DFT results

Y2Au2In in P4/mbm was studied in r2SCAN, where its calculated band gap equals 0.00 eV.
Within HSE06, the thallium manganese fluoride TlMnF3 in Pm-3m is found to have a calculated band gap of 4.39 eV.
ZnSc2S4 in Fd-3m was studied in HSE06, where its calculated band gap equals 1.57 eV. When ZnSc2S4 (Fd-3m) is measured, the band gap is 2.07 eV (powder, diffuse reflectance).
AgAu2SiTe4 in I-42m was studied in r²SCAN+rVV10, where its calculated band gap equals 0.00 eV.
the Sm-Tl compound Sm5Tl3 in I4/mcm was studied in r2SCAN (remark: 4f levels left out), where its calculated band gap equals 0.00 eV.
Within HSE06, the europium iridium hydride Eu3Ir2H12 in P-3m1 is found to have a calculated band gap of 1.89 eV.
C2SbSiTi4 in P-6m2 was studied in r2SCAN, where its calculated band gap equals 0.00 eV.
beta-K2SO4-type Cs2O4Se in Pnma was studied in r2SCAN, where its calculated band gap equals 4.91 eV.
the lead vanadium bromide Pb3VBr8 in R-3m was studied in r²SCAN+U+rVV10, where its calculated band gap equals 2.24 eV.
Within HSE06, GeLa4S3 in I4/mmm is found to have a calculated band gap of 0.00 eV.
Within HSE06, the nickel rhodium phosphide Ni2RhP in Cmcm is found to have a calculated band gap of 0.00 eV.
the palladium oxide PdO2 in P6_3mc was studied in HSE06, where its calculated band gap equals 2.59 eV.
Hg2AsCl2 in C2/m was studied in HSE06, where its calculated band gap equals 2.17 eV.
the Sc-Ru-Pd-Ga compound Sc3Ru2PdGa3 in P-62m was studied in r2SCAN, where its calculated band gap equals 0.00 eV.
Within r2SCAN, the Rh-Pd-Sn compound Rh3PdSn2 in Cmmm is found to have a calculated band gap of 0.00 eV.
Within HSE06, SmPaSe4 in C2/m (remark: 4f levels left out) is found to have a calculated band gap of 1.83 eV.
C5H16N2O10Te2V2 in P-1 was studied in r²SCAN+U+rVV10, where its calculated band gap equals 3.35 eV.
Within HSE06, the barium aluminum telluride BaAl2Te4 in P4/nbm is found to have a calculated band gap of 2.26 eV.
Within HSE06, the yttrium bismuth sulfide Y3BiS6 in P2_1/m is found to have a calculated band gap of 2.65 eV.
the lanthanum niobium nitride La5NbN6 in C2/m was studied in HSE06, where its calculated band gap equals 0.00 eV.
Within r²SCAN+rVV10, the rubidium thallium lead bromide RbTl2PbBr5 in Immm is found to have a calculated band gap of 2.76 eV.
the sodium samarium bismuth sulfide Na2SmBiS4 in P2/m was studied in HSE06 (remark: 4f levels left out), where its calculated band gap equals 2.67 eV.
Within HSE06, the cesium platinum phosphide Cs4PtP2 in R-3m is found to have a calculated band gap of 0.99 eV.
the cesium niobium chloride Cs3Nb2Cl9 in P6_3/mmc was studied in HSE06, where its calculated band gap equals 1.29 eV.
Hf3Mn2Cu in P4/mmm was studied in r2SCAN, where its calculated band gap equals 0.00 eV.
the manganese platinum oxide Mn2PtO6 in P321 was studied in HSE06, where its calculated band gap equals 1.70 eV.
Within HSE06, C12H8Cu2N4S3 in P2/c is found to have a calculated band gap of 2.47 eV.
Mn2Se3Te in Pm was studied in HSE06, where its calculated band gap equals 0.00 eV.
Within r2SCAN, ScZrTiAl in P4/nmm is found to have a calculated band gap of 0.00 eV.
the Ca-Pd-Ag compound Ca2Pd2Ag3 in C2/m was studied in r2SCAN, where its calculated band gap equals 0.00 eV.
the erbium rhodium germanide Er4Rh7Ge6 in Im-3m was studied in r2SCAN (remark: 4f levels left out), where its calculated band gap equals 0.00 eV.
Within HSE06, the cesium thallium nickel fluoride Cs2TlNi2F7 in I4/mmm is found to have a calculated band gap of 5.02 eV.